Simulation summary

We ran r²SCAN on S substituting for P (site 3 of 6) in In3Ga4P6As (Imm2) (1 in 12) and found that its cell length a is 4.023 Å, its unit-cell edge length b is 4.045 Å, its unit-cell parameter c is 39.61 Å, its mean dopant-site bond length (CN = 4) is 2.461 Å and its ΔV_atom/V_atom is 0.704 %.
We ran r²SCAN on the Te_P defect (next to 2 P) in tetragonal HgP2 (mercury phosphide) (P43212, #96) (on 1 of 32 sublattice sites) and found that its cell length a is 5.326 Å, its unit-cell parameter c is 19.82 Å, its mean dopant-site bond length (CN = 2) is 2.550 Å and its ΔV_atom/V_atom is 1.706 %.
When Bi substituting for Na (next to 8 Na) in Na5Li3 (Im-3m) (1 in 20) is calculated with r²SCAN (remark: doubtful), the cell length a is 7.852 Å and the ΔV_atom/V_atom is -3.958 %.
We ran r²SCAN on the Bi_Sn defect in hexagonal TaSnSe2 (tantalum tin selenide) (P-6m2, #187) (on 1 of 9 sublattice sites) and found that its cell length a is 3.444 Å, its unit-cell parameter c is 9.254 Å, its mean dopant-site bond length (CN = 2) is 2.977 Å and its ΔV_atom/V_atom is 0.587 %.
When Sc substituting for Bi in Bi4Si3O12 (I-43d) (1 in 8) is calculated with HSE06, the cell length a is 10.28 Å, the mean dopant-site bond length (CN = 3) is 1.990 Å and the ΔV_atom/V_atom is -2.227 %.
When Sb substituting for P (next to 3 Mo and 3 Ta) in TaWMo2P4 (P3m1) (1 in 16) is calculated with r²SCAN, the cell length a is 3.274 Å, the unit-cell parameter c is 12.99 Å, the mean dopant-site bond length (CN = 6) is 2.647 Å and the ΔV_atom/V_atom is 2.148 %.
We ran r²SCAN on Hf2TiN2 (C2/m) and found that its cell length a is 10.05 Å, its unit-cell edge length b is 4.615 Å and its unit-cell parameter c is 6.152 Å.
We ran r²SCAN on the In_Al defect (site 2 of 4) in rhombohedral Al4HfZr2C6 (aluminum hafnium zirconium carbide) (R3m, #160) (on 1 of 16 sublattice sites) and found that its cell length a is 3.339 Å, its unit-cell parameter c is 49.42 Å, its mean dopant-site bond length (CN = 4) is 2.219 Å and its ΔV_atom/V_atom is 1.198 %.
We ran GGA-PBEsol on the Cd_Zn defect (site 1 of 3) in orthorhombic Sr2Pt3Zn4In intermetallic (C222, #21) (on 1 of 12 sublattice sites) and found that its cell length a is 5.884 Å, its unit-cell edge length b is 5.921 Å, its unit-cell parameter c is 11.50 Å, its mean dopant-site bond length (CN = 4) is 2.693 Å and its ΔV_atom/V_atom is 1.163 %.
We ran r²SCAN on monoclinic Cu2InSi (copper indium silicide) (P21/m, #11) and found that its cell length a is 4.025 Å, its unit-cell edge length b is 4.958 Å, its unit-cell parameter c is 6.362 Å, its crystal density is 7.149 g cm⁻³, its ⟨dNN⟩ is 2.485 Å and its cell angle beta (conventional cell) is 98.91 deg.
We ran r²SCAN on the Cd_In defect in rhombohedral InBiTe2 (indium bismuth telluride) (R3m, #160) (on 1 of 7 sublattice sites) and found that its cell length a is 4.442 Å, its unit-cell parameter c is 24.35 Å, its mean dopant-site bond length (CN = 6) is 3.325 Å and its ΔV_atom/V_atom is -2.711 %.
When rhombohedral PdAu2Zn2 intermetallic (R-3m, #166) is calculated with r²SCAN, the cell length a is 4.309 Å, the unit-cell parameter c is 14.42 Å, the crystal density is 13.56 g cm⁻³, the ⟨dNN⟩ is 2.626 Å and the min. internuclear distance is 2.618 Å.
When the Cd_Cu defect (site 2 of 3) in orthorhombic Ni4Cu3Al7 intermetallic (Amm2, #38) (x_Cd = 16.7%) is calculated with r²SCAN, the cell length a is 2.942 Å, the unit-cell edge length b is 4.135 Å, the unit-cell parameter c is 28.93 Å, the mean dopant-site bond length (CN = 14) is 2.765 Å and the ΔV_atom/V_atom is 3.132 %.
When ScIn3N4 (R3m) is calculated with r²SCAN, the cell length a is 3.523 Å and the unit-cell parameter c is 34.29 Å.
We ran HSE06 on monoclinic InTaO4 and found that its cell length a is 4.836 Å, its unit-cell edge length b is 5.798 Å, its unit-cell parameter c is 5.164 Å and its cell angle beta (conventional cell) is 91.36 deg. Measurements on it find a = 4.826, b = 5.775, c = 5.155 Å (wolframite, powder XRD, on the paper's own axes).
When the La_Sc defect in tetragonal ScMn2Ga4 intermetallic (I4/mmm, #139) (on 1 of 4 sublattice sites) is calculated with GGA-PBEsol, the cell length a is 6.402 Å, the unit-cell parameter c is 5.148 Å, the mean dopant-site bond length (CN = 4) is 2.846 Å and the ΔV_atom/V_atom is 3.476 %.
We ran r²SCAN on trigonal Zr10Ga6C (zirconium gallium carbide) (P-31m, #162) and found that its cell length a is 8.115 Å and its unit-cell parameter c is 5.735 Å.
We ran r²SCAN on tetragonal Zr4CoGa intermetallic (P4/mcc, #124) and found that its cell length a is 6.544 Å, its unit-cell parameter c is 5.455 Å, its crystal density is 7.016 g cm⁻³, its ⟨dNN⟩ is 2.709 Å and its min. internuclear distance is 2.705 Å.
We ran r²SCAN on the Hf_In defect in Ti2InN MAX phase (x_Hf = 25%) and found that its cell length a is 3.060 Å, its unit-cell parameter c is 14.23 Å, its mean dopant-site bond length (CN = 12) is 3.085 Å and its ΔV_atom/V_atom is 0.847 %.
We ran GGA-PBEsol on the Cu_Mn defect (next to 2 Co, 4 Fe and 6 Mn) in orthorhombic Mn2FeCo intermetallic (Pmm2, #25) (on 1 of 16 sublattice sites) (remark: doubtful) and found that its cell length a is 2.441 Å, its unit-cell edge length b is 3.890 Å, its unit-cell parameter c is 4.252 Å, its mean dopant-site bond length (CN = 12) is 2.455 Å and its ΔV_atom/V_atom is 0.602 %.
When the Na_K defect in cubic KH (potassium hydride) (Fm-3m, #225) (on 1 of 16 sublattice sites) is calculated with r²SCAN, the cell length a is 5.607 Å, the mean dopant-site bond length (CN = 6) is 2.654 Å and the ΔV_atom/V_atom is -2.440 %.
When substitutional vanadium on the Ti site in orthorhombic CaTi2O4 (calcium titanium oxide) (Cmcm, #63) (on 1 of 12 sublattice sites) is calculated with r²SCAN, the cell length a is 3.067 Å, the unit-cell edge length b is 9.734 Å, the unit-cell parameter c is 10.05 Å, the mean dopant-site bond length (CN = 6) is 2.094 Å and the ΔV_atom/V_atom is 0.315 %.
We ran r²SCAN on the As_N defect in θ-TaN (on 1 of 18 sublattice sites) and found that its cell length a is 2.971 Å, its unit-cell parameter c is 2.918 Å, its mean dopant-site bond length (CN = 6) is 2.384 Å and its ΔV_atom/V_atom is 3.551 %.
When the Ag_Cu defect in tetragonal PtPd6Cu intermetallic (P4/mmm, #123) (on 1 of 4 sublattice sites) is calculated with r²SCAN, the cell length a is 3.888 Å, the unit-cell parameter c is 7.793 Å, the mean dopant-site bond length (CN = 12) is 2.772 Å and the ΔV_atom/V_atom is 1.127 %.
We ran r²SCAN on tetragonal Ge1 Si1 W1 (I4mm, #107) and found that its cell length a is 3.268 Å and its unit-cell parameter c is 24.00 Å.
We ran r2SCAN+rVV10 on Se substituting for Cu in CuSiO3 (Pmma) (1 in 8) (remark: not the ground state) and found that its cell length a is 8.537 Å, its unit-cell edge length b is 2.848 Å, its unit-cell parameter c is 4.780 Å, its mean dopant-site bond length (CN = 4) is 2.059 Å and its ΔV_atom/V_atom is 3.530 %.
When the Zn_Cu defect in trigonal BaMgCu2Si2 (barium magnesium copper silicide) (P-3m1, #164) (x_Zn = 25%) is calculated with r²SCAN, the cell length a is 4.199 Å, the unit-cell parameter c is 7.836 Å, the mean dopant-site bond length (CN = 7) is 2.670 Å and the ΔV_atom/V_atom is 2.080 %.
When the Fe_Al defect (site 3 of 5) in monoclinic Al5 In1 N4 P2 (Cm, #8) (on 1 of 15 sublattice sites) is calculated with GGA-PBEsol, the cell length a is 12.81 Å, the unit-cell edge length b is 3.314 Å, the unit-cell parameter c is 8.224 Å, the mean dopant-site bond length (CN = 4) is 2.154 Å and the ΔV_atom/V_atom is -0.620 %.
When the Ta_Ti defect (6-fold site) in ε-TiO (on 1 of 18 sublattice sites) is calculated with r²SCAN, the cell length a is 4.981 Å, the unit-cell parameter c is 2.892 Å, the mean dopant-site bond length (CN = 6) is 2.117 Å and the ΔV_atom/V_atom is 0.987 %.
We ran r²SCAN on Rh substituting for Si in ilmenite-type ZnSiO3 (R-3) (1 in 8) and found that its cell length a is 4.802 Å, its unit-cell parameter c is 13.77 Å, its mean dopant-site bond length (CN = 6) is 1.975 Å and its ΔV_atom/V_atom is 2.290 %.
When the Pd_Au defect (next to 2 In, 2 Sb and 2 Sn) in tetragonal Au4InSnSb2 (gold indium tin antimonide) (I4/mmm, #139) (on 1 of 16 sublattice sites) is calculated with r²SCAN, the cell length a is 5.665 Å, the unit-cell parameter c is 11.43 Å, the mean dopant-site bond length (CN = 6) is 2.764 Å and the ΔV_atom/V_atom is -0.724 %.
When Br substituting for Se in Sc4As3Se (Pm-3m) (1 in 4) is calculated with r²SCAN, the cell length a is 5.481 Å, the mean dopant-site bond length (CN = 6) is 2.840 Å and the ΔV_atom/V_atom is 0.371 %.